DFT results

Calculations on a neutral vacancy on the W sublattice (V_{W}) (site 2 of 2) in ordered W₀.₇₅Mo₀.₂₅ [P2/m, No. 10] (supercell size: 32 atoms) with PBEsol yield a mean outward relaxation of the nearest neighbours around the defect of -0.018 Å and a largest displacement of a host atom of 0.033 Å. Calculations on the (110) facet of LiBiI₄ [Imma, No. 74] (film thickness 6.3 Å) with PBEsol yield an ionization potential of 5.90 eV. Calculations on a neutral Nb-on-Hf antisite defect (Nb_{Hf}) in Hf₂NbN₃ [Immm, No. 71] (30-site supercell, all Δμ = 0 relative to the elemental phases) with MACE-MPA-0 (machine-learned potential) yield an E_f of 1.49 eV. Calculations on the (100) facet of HfNiGeSi [Pmn2₁, No. 31] (film thickness 3.9 Å) with PBEsol yield a γ_surf of 1.48 J m-2. Calculations on Sb2SSeTe [R3m] with PBE+D3(BJ) (remark: without LO-TO splitting) yield a highest-frequency Γ mode without LO–TO splitting of 232 1/cm. With PBE, we obtain for Hg-site Zn (Zn_{Hg}) in MgPtHgSi [P6₃mc, No. 186] (1-in-8 replacement) a ΔE_sub of -0.72 eV. Calculations on a neutral B-on-Al antisite defect (B_{Al}) (site 2 of 2) in AlBN₂ [P3m1, No. 156] (biaxially strained by -2% in the (0001) plane (ordered-cell indices), supercell of 32 atoms, chemical potentials of the pure elements) with r2SCAN (remark: doubtful: it includes the strain energy of another functional's geometry) yield an E_f of 0.19 eV. Calculations on the (010) facet of ordered Zr₀.₅Ti₀.₅Si₂ [Pmmn, No. 59] (film thickness 7.2 Å) with LDA yield a ⟨d_NN⟩ of 2.465 Å, a slab thickness between the outermost nuclei of 5.834 Å and a closest atom–atom distance of 2.340 Å. With optB88-vdW, we obtain for a (010) film of NiCu₅ (thickness of about 11 Å, with substitution of the outermost Cu by Fe) a computed band-gap energy of 0.00 eV. With r2SCAN, we obtain for ordered ZrSn₀.₅Ge₀.₅O₄ [I-42m, No. 121] an average electron effective mass of 0.47 m₀. With PBE, we obtain for the (10-10) facet of TiSiC₂ [P6₃mc, No. 186] (film thickness 14.0 Å) (remark: doubtful: it includes the strain energy of another functional's geometry) a γ_surf of 1.89 J m-2. Calculations on spinel zinc indate [Fd-3m, No. 227] with PBEsol yield a lattice parameter a of 8.934 Å. Calculations on ordered GaTe₀.₅Se₀.₅ [P-6m2, No. 187] with LDA yield an enthalpy of formation of -0.40 eV atom⁻¹. With EAM (force field), we obtain for Pt₇Au [Fm-3m, No. 225] a ΔE_mix vs. Fm-3m Pt and Fm-3m Au of 92.43 meV atom⁻¹, a VRH Poisson's ratio of 0.408, a polycrystalline longitudinal sound velocity of 3.984 km s⁻¹, a transverse elastic wave velocity in the polycrystal of 1.572 km s⁻¹ and a θ_D from the mean sound velocity of 213.7 K. With PBE+D3(BJ), we obtain for a sheet of HfTe2 [P-3m1] (4 layers) a work function of 4.76 eV. Calculations on the (110) facet of ordered W₀.₅Mo₀.₅Ge₀.₅Si₁.₅ [P4mm, No. 99] (film thickness 6.8 Å) with PBEsol yield a γ_surf of 2.31 J m-2. Calculations on the (001) facet of FeB-type titanium monosilicide [Pnma, No. 62] (film thickness 5.0 Å) with PBE yield a work function of 4.30 eV. Calculations on the (100) facet of LaGeSn [I-4m2, No. 119] (film thickness 4.3 Å) with r2SCAN yield a computed band-gap energy of 0.00 eV. Calculations on tetragonal BaPbO3 [I4/mcm] with PBE yield an enthalpy of formation of -1.63 eV atom⁻¹. Calculations on Ca₂ZnN₂ [I4/mmm, No. 139] with optB88-vdW yield a harmonic mean of the directional hole effective masses of 0.777 m₀. With PET-OMAD-S+D3(BJ) (machine-learned potential), we obtain for ordered Sb₂Se₁.₅Te₁.₅ [C2/m, No. 12] a polycrystalline shear modulus in the Voigt-Reuss-Hill approximation of 21.53 GPa, an E_VRH of 56.23 GPa, a VRH Poisson's ratio of 0.306, a polycrystalline longitudinal sound velocity of 3.377 km s⁻¹, a transverse elastic wave velocity in the polycrystal of 1.786 km s⁻¹ and a θ_D from the mean sound velocity of 197.6 K. With HSE06@PBE, we obtain for MgGeO₃ (magnesium metagermanate) [C2/m, No. 12] a computed band-gap energy of 4.69 eV. When MgGeO3 (Pbca) is measured, the optical gap is 5.68 eV (polycrystal, 295 K, diffuse reflectance). Calculations on CSi₇ [R3m, No. 160] with PBEsol yield a lattice parameter a of 3.659 Å and a lattice constant c of 36.41 Å. Calculations on a neutral Sb vacancy (site 2 of 2) in Ga3AlAs2Sb2 [P3m1] (32-atom cell) with LDA yield a N(E) within ~0.4 eV of E_F of 0.110 states/eV per atom.